| Formula | Symmetry | Case | Method | Remark | Result | experiment |
|---|---|---|---|---|---|---|
| theta-Al₂O₃ | - | -1.6% (001) biaxial strain | SCAN | - | hole mass (harmonic mean over directions) 3.810 m_e | - |
| PbCdSSe | R3m, no. 160 | - | r2SCAN+rVV10 | - | hole mass (harmonic mean over directions) 0.539 m_e | - |
| beta-Mn₂V₂O₇ | C2/m, no. 12 | [100] axis strained by +3%, remaining dimensions unchanged | PBE | - | hole mass (harmonic mean over directions) 1.012 m_e; largest spin moment on one atom 4.299 μB; energy relative to the unstrained cell 3.406 meV/atom; uniaxial stress, positive in tension 2.889 GPa | unstrained Mn2V2O7 (alpha, triclinic, P-1): ordered moment = 5.19 μB (single crystal, for Mn, 4 K, single-crystal neutron diffraction refinement) |
| AlCl₃ | C2/m, no. 12 | -1.2% (001) biaxial strain | LDA | - | hole mass (harmonic mean over directions) 1.498 m_e | - |
| Na2CO3 | C2/m | +1% biaxial strain in the (010) plane | GLLB-SC | doubtful | hole mass (harmonic mean over directions) 3.445 m_e | - |
| ordered Mg₀.₅Cd₀.₅S | R3̄m, no. 166 | -2.4% strain applied along the [112̄0] axis | PBE+D4 | - | hole mass (harmonic mean over directions) 0.697 m_e; energy relative to the unstrained cell 3.917 meV/atom; uniaxial stress, positive in tension -2.865 GPa | - |
| ordered GaP₀.₂Sb₀.₈ | I4̄, no. 82 | - | PBEsol+D3 | - | hole mass (harmonic mean over directions) 0.055 m_e | - |
| ordered Cd₀.₅Zn₀.₅Te | Cm, no. 8 | ε_biax = +3% in the (001) plane, all other strains zero | optB88-vdW | - | hole mass (harmonic mean over directions) 0.175 m_e | - |
| Cd₂ZnS₂Se | P3m1, no. 156 | - | GLLB-SC | - | hole mass (harmonic mean over directions) 0.430 m_e | - |
| Li3SrAlTe4 | P-43m | +2% biaxial strain in the (001) plane, other dimensions held | r2SCAN | - | hole mass (harmonic mean over directions) 0.849 m_e | - |
| ScGe₂SbTe₅ | P3m1, no. 156 | -0.75% (0001) biaxial strain | LDA | - | hole mass (harmonic mean over directions) 0.125 m_e | - |
| ScInAlN₃ | I4mm, no. 107 | - | PBE | - | hole mass (harmonic mean over directions) 0.716 m_e | - |
| CaZnO2 | P-4m2 | - | LDA | - | hole mass (harmonic mean over directions) 1.882 m_e | - |
| ordered MoSe₁.₇₅Te₀.₂₅ | Cm, no. 8 | - | r2SCAN+D3(BJ) | - | hole mass (harmonic mean over directions) 0.999 m_e | - |
| Ta3SbO10 | Pmm2 | +2.4% uniaxial strain along [001], other dimensions held | optB88-vdW | - | hole mass (harmonic mean over directions) 2.193 m_e | - |
| ordered Rb₀.₅Na₀.₅PbI₃ | P4/mmm, no. 123 | - | revPBE+D3(BJ) | - | hole mass (harmonic mean over directions) 0.102 m_e | - |
| LaLuAl₂O₆ | Pm, no. 6 | - | PBEsol | - | hole mass (harmonic mean over directions) 1.649 m_e | - |
| 2H-WSe2 | P63/mmc | - | rev-vdW-DF2 | - | hole mass (harmonic mean over directions) 0.869 m_e; shear modulus (Hill average) 35.67 GPa; Young's modulus (Hill average) 86.53 GPa; elastic constant C11 189.1 GPa; elastic constant C12 38.63 GPa | WSe2 (P63/mmc): Young's modulus = 258.6 GPa (monolayer); WSe2 (monolayer, P63/mmc): hole mass = 0.45 m_e (monolayer, temperature dependence of Shubnikov-de Haas oscillation amplitude) |
| MgCdSeTe | Pmm2 | - | MS2 | - | hole mass (harmonic mean over directions) 0.349 m_e | - |
| Zn5S2Se2Te | I-4m2 | - | SCAN | doubtful | hole mass (harmonic mean over directions) 0.340 m_e | - |
| Y2ScIn3N6 | C2 | +2.4% uniaxial strain along [001] | PBEsol | doubtful | hole mass (harmonic mean over directions) 0.568 m_e | - |
| Li₈HfO₆ | R3̄, no. 148 | +1% strain applied along the [0001] axis | GLLB-SC | - | hole mass (harmonic mean over directions) 1.844 m_e | - |
| wurtzite MgSe | - | [0001]–[112̄0] shear strain: +3.6% | GLLB-SC | - | hole mass (harmonic mean over directions) 0.677 m_e | - |
| CdCO₃ | R3̄c, no. 167 | in the unit cell of MgCO₃ | PBE | - | hole mass (harmonic mean over directions) 1.445 m_e | - |